Calculated properties

A freestanding sheet of TaWReS6 (Cm, no. 8) (3-layer) was studied in HSE06+D3(BJ) (remark: doubtful), where its ionization potential (IP) equals 5.57 eV.
α-tellurium dioxide (101) (t_film = 4.1 Å) was studied in HISS, where its ionization potential (IP) equals 6.91 eV.
A sheet of In2S2Se was studied in DFT (PBEsol), where its ionization potential (IP) equals 6.53 eV.
Within BEEF-vdW, a neutral O monovacancy (v_O) in a sheet of vanadyl trifluoride (40-atom supercell) (remark: doubtful) is found to have an ionization potential (IP) of 7.13 eV.
Within DFT (PBEsol), ordered Mg0.5Zn0.5S (11-20) (P3m1, no. 156) (t_film = 5.8 Å) is found to have an ionization potential (IP) of 6.20 eV.
A sheet of HgGaTeI was studied in r2SCAN meta-GGA (remark: doubtful), where its ionization potential (IP) equals 5.72 eV.
Within r2SCAN meta-GGA, Ba2MgBi2 (110) (Cmc2_1, no. 36) (t_film = 9.6 Å) is found to have an ionization potential (IP) of 2.87 eV.
A thin film exposing the (110) face of Cs2LiFeCl6 (~14 Å thick, outermost Cl replaced by Br) was studied in HSE06 hybrid DFT, where its ionization potential (IP) equals 6.77 eV.
SrAgBiSe3 (010) (P2_1/m, no. 11) (t_film = 4.2 Å) was studied in r2SCAN meta-GGA, where its ionization potential (IP) equals 5.29 eV.
MgCdSTe (11-20) (R3m, no. 160) (t_film = 6.5 Å) was studied in r2SCAN+D3(BJ)-ATM, where its ionization potential (IP) equals 5.74 eV.
Within HSE12s, the (001) surface of BeP2 (P21/c) (10.3 Å film) is found to have an ionization potential (IP) of 5.58 eV.
MgSnZn2O4 (010) (Cm, no. 8) (t_film = 6.7 Å) was studied in DFT (PBEsol), where its ionization potential (IP) equals 4.70 eV.
The (001) surface of tolovkite (IrSbS) (P213) (6.0 Å film) was studied in TASK, where its ionization potential (IP) equals 4.89 eV.
Within r2SCAN meta-GGA, CsRbZn2P2 (11-20) (P-3m1, no. 164) (t_film = 6.1 Å) is found to have an ionization potential (IP) of 3.53 eV.
Within DFT-LDA, AgTlO2 (11-20) (R-3m, no. 166) (t_film = 3.4 Å) is found to have an ionization potential (IP) of 5.92 eV.
Within r2SCAN meta-GGA, a freestanding sheet of ZrSn2PtSe8 (C2, no. 5) (1L) is found to have an ionization potential (IP) of 6.11 eV.
Within HISS+SOC, SrLaAuSTe2 (010) (Cmcm, no. 63) (t_film = 14.4 Å) is found to have an ionization potential (IP) of 4.10 eV.
lanthanum orthoantimonate (001) (I4_1/a, no. 88) (t_film = 8.7 Å) was studied in DFT (PBEsol), where its ionization potential (IP) equals 7.12 eV.
Within HSE06 hybrid DFT, Cs2CaCd2S4 (010) (C2/m, no. 12) (t_film = 6.3 Å) (remark: doubtful: the cell's symmetry or starting geometry may have kept it from a lower structure) is found to have an ionization potential (IP) of 4.22 eV.
A freestanding sheet of zirconium(IV) sulfide (R-3m, no. 166) (4-layer) was studied in rVV10, where its ionization potential (IP) equals 6.52 eV. When ZrS2 (P-3m1) is measured, the ionisation energy is 6.9 eV (single crystal, (001) face, photoemission threshold).
Ba2MgSeO6 (110) (Fm-3m, no. 225) (t_film = 8.4 Å) was studied in DFT (PBEsol), where its ionization potential (IP) equals 5.52 eV.
A neutral Ga monovacancy (V_Ga) (next to 1 In and 3 Te) in a sheet of In2GaTeSe2 (36-atom supercell) was studied in HSEsol (remark: doubtful), where its ionization potential (IP) equals 5.77 eV.
Within MS1, the (001) surface of SrCrO4 (I41/a) (9.2 Å film) is found to have an ionization potential (IP) of 7.17 eV.
Within HISS, hexagonal gadox (10-11) (t_film = 8.9 Å) is found to have an ionization potential (IP) of 2.51 eV.